Simulation summary

Within r2SCAN+rVV10, MnGa4 (Im-3m) (+2% biaxial strain in the (001) plane) is found to have a theoretical band gap of 0.00 eV. When unstrained MnGa4 (Im-3m) is measured, the band gap is 0 eV (a metal, no gap). Within DFT-r2SCAN, YAuAg (Cmcm, orthorhombic) is found to have a resistivity at 300 K of 21.5 μΩ cm. Within vdW-DF2, Sr2AsCl (R-3m, rhombohedral) (+3% biaxial (0001) strain at constant perpendicular cell length) is found to have an energy relative to the unstrained cell of 12.47 meV/atom and a mean in-plane stress, positive in tension of 2.066 GPa. Within PET-MAD-S 1.6 (machine-learned potential), Ba3In2As4 (C2/m, monoclinic) (remark: without LO-TO splitting) is found to have a highest zone-center phonon of 195 cm-1. Within SCAN, MgSiO3 post-perovskite (Cmcm) (+1% uniaxial strain along [010]) is found to have a theoretical band gap of 5.86 eV. In the lab, unstrained MgSiO3 (enstatite, Pbca) shows a band gap of 8.8 eV (300 K, normal-incidence specular reflectance). Within B1WC, ZnHfN2 (P3m1, trigonal) (P = 15 GPa) is found to have a theoretical band gap of 3.39 eV. CaO (calcium oxide) ((110) plane strained biaxially by -1%) was studied in DFT-HSE06, where its theoretical band gap equals 5.21 eV. Experimentally, unstrained CaO (Fm-3m) has an optical gap of 6.9 eV (at an unstated temperature). Within DFT-PBEsol, Cs2CdMgI2Br4 (I4/mmm) is found to have a hole mass (harmonic mean over directions) of 0.858 m_e.